DFT results

crystal	space group	case	functional	remark	result	experiment
MgZnO2	No. 123	bismuth atom occupying a zinc lattice site, biaxial ε_∥ = +3% on (001), doping level 1/8	PBE	-	cell length a 3.131 Å; unit-cell parameter c 4.366 Å; mean dopant-site bond length (CN = 6) 2.336 Å; relative variation of the volume per atom 4.409 %	-
CoNiAs2	No. 51	-	PBE	-	atomic volume 14.1 Å³ per atom	-
antifluorite Mg2Sn (1 1 0)	-	film thickness 4.8 Å	SevenNet-0 (machine-learned potential)	-	γ_surf 0.58 J m⁻²	-
Mo2Cr (1 1 0)	No. 139	film thickness 10.9 Å	WC	doubtful	N(E) within ~0.2 eV of E_F 0.887 states/eV per atom	-
Mo2Se3Te	No. 156	neutral selenium vacancy (site 3 of 3), 24-atom supercell, referenced to the pure elements	PBE+D3(BJ)	-	formation enthalpy 3.24 eV	-
B2 RuAl	Pm-3m	-	PBE	-	atomic volume 13.6 Å³ per atom	volume 13.39 Å³/atom (diffraction)
CdHg5S6	No. 6	-	PBE	-	formation enthalpy -0.24 eV/atom	-
CrMoCN	P3m1	-	PBE	doubtful	bulk modulus B 339 GPa	-
SnWS4	-	nanosheet	PBEsol	-	work function 5.79 eV	-
Y2C electride	R-3m	(11-20) surface, 8.9 Å film	LDA	-	N(E) within ~0.2 eV of E_F 1.058 states/eV per atom	-
TiNbCo6	No. 123	-	r2SCAN	-	calculated electronic band gap 0.00 eV	-
fcc Sc	-	-	r2SCAN	-	N(E) within ~0.4 eV of E_F 1.798 states/eV per atom; arithmetic mean of the Voigt and Reuss shear moduli 18.88 GPa; Hill Young's modulus E_H 50.64 GPa; elastic stiffness coefficient c11 62.01 GPa; elastic stiffness coefficient c12 48.52 GPa; elastic stiffness coefficient c44 36.44 GPa	Sc (P63/mmc): shear modulus 29.1 GPa (CRC handbook value); Sc (α, P63/mmc): Young's modulus 74.4 GPa (300 K)
diamond (C)	-	(1 1 1)-oriented surface, film thickness: 10.3 Å, termination: H	AM05	-	ionisation energy 3.45 eV	-
Y3SiF5	No. 189	neutral fluorine vacancy (3-fold site), 27-atom supercell, referenced to the pure elements	PBEsol	-	formation enthalpy 6.25 eV	-
Na4ZnCdS4 (0 0 1)	No. 23	film thickness 5.4 Å	LDA	-	ionisation energy 4.90 eV	-
L10 NiFe	No. 123	neutral carbon interstitial, -4.5% biaxial strain in the (001) plane, 32-atom supercell	PBEsol	-	maximum host-atom displacement 0.145 Å	-